First-principles data

| Crystal | Space group | Case | Theory | Remark | Result | measured |
|---|---|---|---|---|---|---|
| ZrSn₃Si₄S₂O₁₄ | Pm, No. 6 | - | PBE | - | electron band mass 0.39 mₑ | - |
| α-germanium | - | (110) face, 18.3 Å film, hydrogen-capped | SCAN | - | calculated energy gap 0.41 eV | - |
| FeSbS | P21/c | (010) surface, 11.7 Å film | PBE | doubtful: the gap is so narrow that the bands may be crossed or inverted | calculated minimum direct band gap 0.304 eV | - |
| vacancy-ordered double perovskite cesium chlorostannate | - | neutral v_Cl, 36-atom cell | HSE06@PBE | - | calculated max. energy gap near E_F 2.287 eV; calculated E_LUMO − E_HOMO 0.944 eV; M_tot per cell 1 Bohr magnetons; largest local magnetic moment (spin contribution) 0.205 Bohr magnetons | undoped Cs2SnCl6 (vacancy-ordered double perovskite, Fm-3m): band gap 3.9 eV |
| HfTiGeSi₃ | C2, No. 5 | (100) face, 6.5 Å film | PBEsol | - | surface formation energy 1.92 J/m^2 | - |
| dicesium tin hexaiodide (Cs₂SnI₆) | Fm3̄m, No. 225 | (111) face, 20.0 Å film | HSE03 | - | calculated energy gap 0.77 eV | - |
| Ga₂Al₂P₃Cl₃ | C2, No. 5 | (100) face, 5.1 Å film | PBEsol | - | electron affinity 4.06 eV | - |
| dichromium carbide (Cr₂C) | P3̄m1, No. 164 | (101̄0) face, 9.7 Å film | PBE | doubtful | work function φ 3.30 eV | - |
| Bi₃SbSe₃Te₃ | Cm, No. 8 | - | PBE+D3 | - | electron band mass 0.13 mₑ | - |
| PbGeBr₂I₂ | P2/m, No. 10 | free-standing 2D crystal, 2 layers | rVV10 | - | calculated energy gap 1.95 eV | - |
| TaWAl₁₀ intermetallic | P312, No. 149 | neutral v_Al (site 1 of 5), 36-atom cell | r²SCAN | doubtful | density of states within about 0.4 eV of the Fermi energy 0.352 states/eV per atom | - |
| tungsten(IV) oxide (WO₂) | - | free-standing 2D crystal | PBEsol | - | VBM depth below vacuum 6.39 eV | - |
| InGa₂As₂Sb | P3m1, No. 156 | (112̄0) face, 8.5 Å film | LDA | doubtful: it includes the strain energy of another functional's geometry | surface formation energy 0.54 J/m^2 | - |
| Hf₂ZrN₄ (hafnium zirconium nitride) | Fd3̄m, No. 227 | - | revPBE | - | ΔH_f -1.71 eV per atom | - |
| CdZn₄O₅ (cadmium zinc oxide) | Cm, No. 8 | neutral v_O (site 2 of 5), 30-atom cell, from the pure elements | r²SCAN | doubtful: it includes the strain energy of another functional's geometry | E_form 3.96 eV | - |
| Cd₈Se₇Te | P1, No. 1 | neutral v_Cd (site 7 of 8), 32-atom cell | PBE | doubtful | M_tot per cell 0.350 Bohr magnetons; largest local magnetic moment (spin contribution) 0.049 Bohr magnetons | - |
| PtNiCuAl3 | I4/mmm | neutral Cu vacancy, 24-atom cell, from the pure elements | PBEsol | - | E_form 0.13 eV | - |
| Sr₃SeTe₂ | P6̄m2, No. 187 | neutral v_Sr (next to 6 Te), 24-atom cell | HSE03 | - | calculated max. energy gap near E_F 2.197 eV; calculated E_LUMO − E_HOMO 0.000 eV; M_tot per cell 2 Bohr magnetons; largest local magnetic moment (spin contribution) 0.182 Bohr magnetons | - |
| ScInN2 | P4/mmm | O substituting for N (next to 2 In and 4 Sc), 1 in 16 | PBEsol | - | lattice parameter a 3.213 angstrom; unit-cell parameter c 4.602 angstrom; mean distance between the dopant and its 6 nearest neighbours 2.333 angstrom; lattice volume change on a per-atom basis 0.088 % | - |
| ZrPCl | P3m1, No. 156 | neutral v_Cl, under +0.8% of biaxial strain in the (0001) plane, 27-atom cell, from the pure elements | LDA | doubtful: it includes the strain energy of another functional's geometry | E_form 4.12 eV | - |
| vacancy-ordered double perovskite rubidium hexachlorostannate(IV) | - | - | PBEsol | - | ε(0) 7.7 | - |
| B2 RuAl | Pm-3m | - | PBE | - | lattice parameter a 3.004 angstrom; ρ 7.847 g/cm³; average nearest-neighbor distance 2.601 angstrom; minimum interatomic distance 2.601 angstrom | a = 2.992 Å (diffraction), density 7.87 g/cm³ (CsCl type (B2), theoretical density) |
| orthorhombic BaI2 | Pnma | (001) surface, 21.1 Å film | r²SCAN | - | VBM depth below vacuum 5.82 eV | - |
| cadmium monoxide (CdO) | F4̄3m, No. 216 | - | MACE-MPA-0 (machine-learned potential) | - | atomic volume 17.1 Å³ per atom | CdO (Fm-3m): volume 12.94 Å³/atom (diffraction) |